DFT results

We ran DFT-HSE06 on a (001)-oriented surface of ZrVGe [I4/mmm, No. 139] (7.2 Å film) and found that its theoretical band-gap energy is 0.00 eV.
We ran DFT-r2SCAN on a (100)-oriented film of HfZrTa2Si2 (about 8 Å thick, with V for the outermost Ta) and found that its theoretical band-gap energy is 0.00 eV.
We ran HISS on strontium peroxide (SrO2) [Immm, No. 71] and found that its theoretical band-gap energy is 5.33 eV.
We ran DFT-HSE06 on a (100)-oriented surface of Hf2NiZnN [P4/nmm, No. 129] (6.8 Å film) and found that its theoretical band-gap energy is 0.00 eV.
When scheelite-type BaWO4 [I41/a] is calculated with evGW@r²SCAN, the theoretical band-gap energy is 7.87 eV.
When the (11-20) surface of AuAg3In [R3m] (10.4 Å film) is calculated with DFT-HSE06, the theoretical band-gap energy is 0.00 eV.
When a (110)-oriented surface of TaCoCuAl [F-43m, No. 216] (10.5 Å film) is calculated with DFT-r2SCAN, the theoretical band-gap energy is 0.00 eV.
We ran DFT-PBEsol on AgOF [C2/m, No. 12] and found that its theoretical band-gap energy is 0.00 eV.
When a (110)-oriented surface of TiNbRu2 [P4/mmm, No. 123] (10.8 Å film) is calculated with DFT-PBEsol, the theoretical band-gap energy is 0.00 eV.
When Ba4Zn2In [R-3m] is calculated with HISS, the theoretical band-gap energy is 0.00 eV.
When a (110)-oriented surface of Nb2Ru3In [P4/mmm, No. 123] (4.5 Å film) is calculated with vdW-DF-cx, the theoretical band-gap energy is 0.00 eV.
We ran HSE06@PBE on the (11-20) surface of CdHgZnTe3 [P3m1] (9.0 Å film) and found that its theoretical band-gap energy is 1.85 eV.
When a (10-11)-oriented surface of Li2SrAg2P2 [R-3m, No. 166] (3.7 Å film) is calculated with DFT-HSE06, the theoretical band-gap energy is 0.64 eV.
When V5Au [Cmmm, No. 65] is calculated with DFT-HSE06, the theoretical band-gap energy is 0.00 eV.
When MgTaRuIr [F-43m, No. 216] is calculated with DFT-HSE06, the theoretical band-gap energy is 0.47 eV.
When a (110)-oriented surface of In2Te [C2/m, No. 12] (8.2 Å film) is calculated with DFT-r2SCAN, the theoretical band-gap energy is 0.32 eV.
When the (11-20) surface of Mg2Zn3SSe4 [R3m] (6.0 Å film) is calculated with HISS, the theoretical band-gap energy is 3.71 eV.
When InAl4P4As [R3m, No. 160] is calculated with DFT-HSE06, the theoretical band-gap energy is 1.90 eV.
We ran EV93 on a (100)-oriented surface of Sr2Cu2ZnO2Se2 [I4/mmm, No. 139] (8.1 Å film) and found that its theoretical band-gap energy is 0.45 eV. Measurements on bulk Sr2Cu2ZnO2Se2 (I4/mmm) find a band gap of 2.2 eV.
We ran DFT (LDA) on a (010)-oriented surface of Zr2N2O [C2/m, No. 12] (8.5 Å film) and found that its theoretical band-gap energy is 1.41 eV.
When Li4CdN2 [C2/m, No. 12] is calculated with DD-r²SCANH, the theoretical band-gap energy is 1.75 eV.
We ran DFT-HSE06 on a (101)-oriented surface of YAuBi2 [P4/nmm, No. 129] (8.3 Å film) and found that its theoretical band-gap energy is 0.00 eV.
When a (001) film of Ta3Mo (about 11 Å thick ({332} on the underlying cubic axes), with Hf for the outermost Ta) is calculated with DFT-HSE06, the theoretical band-gap energy is 0.00 eV.
We ran PBEsol+DMFT on SrPbCu4O6 [C2/m, No. 12] and found that its theoretical band-gap energy is 1.20 eV.
When ordered In0.5Al0.5S [C2/m, No. 12] is calculated with MS2, the theoretical band-gap energy is 0.00 eV.
When a (001)-oriented surface of Y2OS2 [P2_1/c, No. 14] (6.7 Å film) is calculated with DFT-HSE06, the theoretical band-gap energy is 3.49 eV.
When a (100)-oriented surface of Mg2CdZn2Te5 [I-4m2, No. 119] (6.7 Å film) is calculated with DFT-HSE06, the theoretical band-gap energy is 2.47 eV.
We ran DFT-HSE06 on Hf4GaAsN2 [P-6m2, No. 187] and found that its theoretical band-gap energy is 0.00 eV.
We ran DFT-PBEsol on a (110)-oriented surface of tetragonal Zr2Cu (9.0 Å film) and found that its theoretical band-gap energy is 0.00 eV. When bulk Zr2Cu (I4/mmm) is measured, the band gap is 0 eV (a metal, no gap).
We ran DFT-HSE06 on a (10-10)-oriented surface of V3Mo3Si2 [R32, No. 155] (5.8 Å film) and found that its theoretical band-gap energy is 0.00 eV.
When the (11-20) surface of WC-type HfS [P-6m2] (10.1 Å film) is calculated with DFT-PBEsol, the theoretical band-gap energy is 0.00 eV.
When the (100) surface of TaWMo [I4mm] (12.7 Å film) is calculated with DFT (LDA), the theoretical band-gap energy is 0.00 eV.